Calculated properties

tetragonal RhCo₂Ni₂Al₅ (space group No. 123) by PBEsol+DMFT -> largest lasting moment of a d shell in the paramagnet 0.207 μB, largest instantaneous moment of a d shell 1.331 μB, mass enhancement of the quasiparticles 1.331
monoclinic C₁₂H₃₀I₄N₂ (space group No. 12), at a pressure of 6 GPa by DFT (PBEsol) -> calculated band gap 1.59 eV
cubic LaFeO₃ (space group No. 221) by AM05 -> density of states within about 0.2 eV of the Fermi level 0.477 states/eV per atom, spin polarisation near the Fermi level -62.65 %, largest spin moment on one atom 2.234 μB [observed: LaFeO3 (Pnma): ordered moment = 4.4 μB (for Fe, 110 K, neutron powder diffraction)]
SiSn (space group P63mc) by vdW-DF-cx -> volume 27.7 Å³ per atom
orthorhombic Fe₃Ni (space group No. 71), at a pressure of 2 GPa by DFT (r2SCAN) -> net magnetic moment 2.28 μB per atom
cubic Li₆PSe₅Cl (space group No. 216) by sX-LDA -> calculated band gap 1.77 eV
HfCuGa (space group Pnma), on the lattice of HfCuSi by DFT (r2SCAN) -> reflectance at 589 nm 50.83 %, refractive index at 589 nm 2.759, extinction coefficient at 589 nm 2.884, refractive index at 193 nm 2.013, extinction coefficient at 193 nm 2.305
cubic K₂SnCl₆ by PET-OMat-S (machine-learned potential) -> longitudinal speed of sound in a polycrystal 2.741 km/s, transverse speed of sound in a polycrystal 1.527 km/s, elastic Debye temperature 163.0 K
orthorhombic Au₂TlInS₄ (space group No. 17) by DFT (r2SCAN) (remark: doubtful: it includes the strain energy of another functional's geometry) -> formation energy -0.26 eV per atom
hexagonal Co₂Al (space group No. 194) by DFT (r2SCAN) -> formation energy -0.14 eV per atom
Ta2Cu2C (space group R-3m) by DFT (r2SCAN) -> density of states within about 0.2 eV of the Fermi level 0.285 states/eV per atom, shear modulus (Hill average) 79.69 GPa, Young's modulus (Hill average) 209.5 GPa, elastic constant C11 314.8 GPa, elastic constant C12 150.3 GPa, elastic constant C13 130.0 GPa
tetragonal LaAgTiO₄ (space group No. 129), at a pressure of 3 GPa by DFT (r2SCAN) -> mean electron effective mass 0.70 electron masses
hexagonal CuBiO₂ (space group No. 194) by DFT (r2SCAN) -> onset of strong absorption (10 per μm) 2.338 eV, reflectance at 589 nm 24.97 %, refractive index at 589 nm 2.994, extinction coefficient at 589 nm 0.101, refractive index at 193 nm 1.622, extinction coefficient at 193 nm 1.676
W3GaC2 (space group P63/mmc) by DFT (r2SCAN) -> volume 12.4 Å³ per atom
monoclinic CoNi₂Ge₄ (space group No. 12) by DFT (r2SCAN) -> mean distance from the Ni site to its 9 nearest neighbours 2.534 Å
trigonal SrNb₂O₆ (space group No. 162) by DFT (r2SCAN) -> calculated smallest direct gap 4.208 eV [observed: SrNb2O6 (P21/c): band gap = 4.18 eV (powder, UV-vis diffuse reflectance absorption edge)]
orthorhombic ScPb (space group No. 62) by DFT (LDA) -> density of states within about 0.2 eV of the Fermi level 0.691 states/eV per atom
Pb4Zn2S3Se3 (space group C2/m) by SevenNet-l3i5 (machine-learned potential) -> volume 25.5 Å³ per atom
Sc2RuCu (space group Fm-3m) by DFT (r2SCAN) -> density of states within about 0.2 eV of the Fermi level 0.530 states/eV per atom, mean Fermi velocity 5.716 10⁵ m/s, shear modulus (Hill average) 49.27 GPa, Young's modulus (Hill average) 130.6 GPa, elastic constant C11 177.6 GPa, elastic constant C12 98.06 GPa
monoclinic Ta₂PdNiSi₄ (space group No. 6) by SCAN+rVV10 -> reflectance at 589 nm 51.15 %, refractive index at 589 nm 3.673, extinction coefficient at 589 nm 2.870, refractive index at 193 nm 2.087, extinction coefficient at 193 nm 2.697
hexagonal Y₃MnAl₃SiGe (space group No. 174), treated as non-magnetic by HISS -> density of states within about 0.4 eV of the Fermi level 0.603 states/eV per atom
tetragonal ScCrFe₂C (space group No. 123) by DFT (PBEsol) (remark: doubtful) -> net magnetic moment 0.47 μB per atom
tetragonal CrAl₃ (space group No. 139), uniaxial strain ε = -2% along [001] by DFT (r2SCAN) (remark: not the ground state; doubtful) -> orbital moment of the most magnetic element -0.004 μB, energy relative to the unstrained cell 3.374 meV/atom, uniaxial stress, positive in tension -3.668 GPa
SnPt2S4Se2 (space group P3m1) by hybrid DFT (HSE06) (remark: doubtful: it includes the strain energy of another functional's geometry) -> formation energy -0.40 eV per atom
orthorhombic FeSnPb (space group No. 46) by DFT (PBEsol) -> density of states within about 0.2 eV of the Fermi level 0.706 states/eV per atom, spin polarisation near the Fermi level -27.83 %, largest spin moment on one atom 1.914 μB
NaTe3 (space group C2/m) by DFT (r2SCAN) (remark: doubtful: it includes the strain energy of another functional's geometry) -> formation energy -0.38 eV per atom [observed: NaTe3 (P-3c1): formation enthalpy = -210.6 kJ/mol]
triclinic C₁₀H₁₈Br₂N₄Te₂Sn (space group No. 2) by r2SCAN+D3(BJ) -> formation energy -0.16 eV per atom
cubic Ag (space group No. 229), at a pressure of 2.5 GPa by MACE-MPA-0 (machine-learned potential) -> volume 17.7 Å³ per atom [observed: Ag (Fm-3m) at ambient pressure: volume = 16.87 Å³/atom (diffraction)]
C10H8ClP3 (space group P-1) by HSE06+D3(BJ) -> formation energy 0.11 eV per atom
orthorhombic C₂₆H₁₈N₄Ni (space group No. 36), at a pressure of 4.5 GPa by DFT (LDA) -> volume 7.3 Å³ per atom [observed: C26H18N4Ni (Cmc21) at ambient pressure: volume = 9.38 Å³/atom (150 K, diffraction)]
tetragonal BaVCoP₂ (space group No. 119), using the SrVCoP₂ cell parameters by MS-B86bl -> net magnetic moment 0.35 μB per atom
triclinic MgGa₂SSe₃ (space group No. 1) by PET-OMAD-S (machine-learned potential) -> volume 24.1 Å³ per atom